Be2Mg2STe3 (space group Pmm2) / MS-PBEl / energy of formation: -0.73 eV per atom
intermetallic MgYAu2Cd2 (space group P-3m1), +0.5% (0001) biaxial strain / PET-MAD-S 1.6 (machine-learned potential) (remark: without LO-TO splitting) / top optical phonon: 230 cm⁻¹
SbClBr2 (space group P1) / DD-RSH-CAM+SOC / theoretical smallest direct gap: 4.768 eV
ordered In0.6Al0.4As (space group R3m), +3% strain applied along the [0001] axis / vdW-DF3-opt1 / theoretical band gap: 0.00 eV
Zn3HgSe2STe (space group Pm) / r²SCAN / mean distance from Hg to its 4 nearest neighbours: 2.651 Å / mean distance from Zn to its 4 nearest neighbours: 2.497 Å
ordered In0.5Ga0.5Ni (space group P4/mmm) / HSE / elastic Debye temperature: 341.1 K
CuC4N2H4Cl2 (space group C2/m), external pressure of 6 GPa / vdW-DF / volume: 10.5 Å³ per atom [observed: CuC4N2H4Cl2 (C2/m) at ambient pressure: volume = 11.66 Å³/atom (293 K, diffraction)]
intermetallic RuPt (space group P4/nmm) / SOGGA / resistivity times mean free path, ρλ (in the basal plane): 4.439 10⁻¹⁶ Ω m² / resistivity times mean free path, ρλ (along c): 9.396 10⁻¹⁶ Ω m²
CsZnTlF4 (cesium zinc thallium fluoride) (space group I4mm), +2% strain applied along the [001] axis / HSE06+BSE / binding energy of the lowest direct exciton: 0.977 eV / energy of the lowest bright exciton: 4.783 eV / refractive index at 589 nm with excitons: 1.822
MgGeAs2 (space group I-42d), on the lattice of MgSiAs2 / LAK / theoretical band gap: 1.62 eV
In2O3 (indium oxide) (space group Pnma) / MACE-MPA-0 (machine-learned potential) / volume: 12.5 Å³ per atom [observed: In2O3 (R-3c): volume = 12.61 Å³/atom (diffraction)]
ordered Sn0.1Ge0.3Si0.6 (space group R3m), +2.4% (0001) biaxial strain / HSE / theoretical band gap: 0.61 eV
RbLiCdO2 (space group C2/m), +2% biaxial strain in the (001) plane / r2SCAN-L / theoretical smallest direct gap: 1.466 eV
Y6AlGaN2 (space group Fm-3m) / DFT-LDA / energy of formation: -1.16 eV per atom
BaCdO2 (barium cadmium oxide) (space group R-3m) / HSE / theoretical band gap: 2.96 eV
LiCd2AlSe4 (space group I-42m) / GGA-PBEsol / elastic constant C13: 38.56 GPa / elastic constant C33: 54.73 GPa / elastic constant C44: 24.11 GPa / Poisson's ratio (Hill average): 0.337 / longitudinal speed of sound in a polycrystal: 3.740 km/s / transverse speed of sound in a polycrystal: 1.854 km/s
LaPt2PdSi2 (lanthanum platinum palladium silicide) (space group P-3m1) / AM05 (remark: doubtful: it includes the strain energy of another functional's geometry) / energy of formation: -1.00 eV per atom
Ag2InBSe4 (space group I-4) / PET-OMAD-S (machine-learned potential) / energy of formation: -0.21 eV per atom
PbGe2 (lead germanide) (space group Imm2) / vdW-DF3-opt1 / volume: 28.2 Å³ per atom
NbWRu6Si4 (niobium tungsten ruthenium silicide) (space group I4/mmm), external pressure of 6 GPa / GGA-PBEsol / lattice constant a: 4.051 Å / lattice constant c: 18.84 Å / density: 10.69 g/cm³ / mean distance to the nearest neighbour: 2.505 Å / shortest distance from W to its first shell of neighbours: 2.742 Å / longest distance from W to its first shell of neighbours: 3.229 Å
Cs3RbPb4Br12 (space group Pm) / HSE (remark: doubtful: it includes the strain energy of another functional's geometry) / energy of mixing from CsPbBr3 and RbPbBr3 in the Pnma structure: 0.034 meV/atom
intermetallic MnIrRhSn (space group Pmmm) / MACE-MPA-0 (machine-learned potential) (remark: not the ground state) / lowest optical phonon at the zone centre (negative if imaginary): 108.1 cm⁻¹
Ca2RhNiZn (space group Imm2), at 9 GPa / GGA-PBEsol / lowest optical phonon at the zone centre (negative if imaginary): 116.6 cm⁻¹
Sn2Pb2S2TeSe (space group Pm), -1.2% strain applied along the [100] axis / GW (G0W0@PBEsol) / theoretical band gap: 0.99 eV